First-principles data

* spinel Ga<sub>2</sub>O<sub>4</sub>Zn, +0.8% uniaxial strain along [001]: GLLB-SC electron effective mass m* 0.29 m0
* Ti3SbO2 (P-3m1), at 3 GPa: r²SCAN+SOC cell volume per atom 12.6 Å³/atom
* O<sub>9</sub>RuSr<sub>3</sub>TiZr (Amm2): DFT (PBEsol) cell volume per atom 12.6 Å³/atom
* Au<sub>6</sub>O<sub>7</sub>Si<sub>2</sub> (C2/m), on the lattice of Ag6Si2O7: r²SCAN+rVV10 density of electronic states g(E) within roughly 0.4 eV on either side of the Fermi level 0.143 states/eV per atom
* Ba2Mo2NO5 (P4/mmm): DFT-LDA (remark: doubtful: it includes the strain energy of another functional's geometry) E<sub>f</sub> -2.63 eV atom⁻¹
* C<sub>3</sub>H<sub>12</sub>GaN (R3m): HSE06+D3 computed band gap 6.87 eV
* B<sub>4</sub>Mn (Immm), +2.4% biaxial strain in the (100) plane, other dimensions held: DFT (PBEsol) average nearest-neighbor distance 1.813 Å, smallest first-neighbour distance of boron 1.743 Å, maximum distance from B to its first-shell neighbors 2.205 Å
* CoGeHf (Pnma): vdW-DF density of electronic states g(E) within roughly 0.4 eV on either side of the Fermi level 0.694 states/eV per atom
* Ca2CoWO6 (Fm-3m): r2SCAN meta-GGA E<sub>f</sub> -2.52 eV atom⁻¹
* ZrIrAl (P-62m): PET-MAD-S 1.6 (machine-learned potential) Hill shear modulus 61.32 GPa, Hill-averaged Young's modulus 163.1 GPa, elastic stiffness constant C<sub>11</sub> 258.9 GPa, elastic stiffness constant C<sub>12</sub> 101.3 GPa, elastic stiffness constant C<sub>13</sub> 146.7 GPa, elastic stiffness constant C<sub>33</sub> 161.8 GPa
* CoIn<sub>4</sub> (Im-3m): r2SCAN meta-GGA cell volume per atom 23.0 Å³/atom
* MgO<sub>3</sub>Ti (R32), R32 order with 75% unlike pairs: HSE06 hybrid DFT cell volume per atom 10.1 Å³/atom; vs measured: MgO3Ti (R-3): volume 10.26 Å³/atom (diffraction)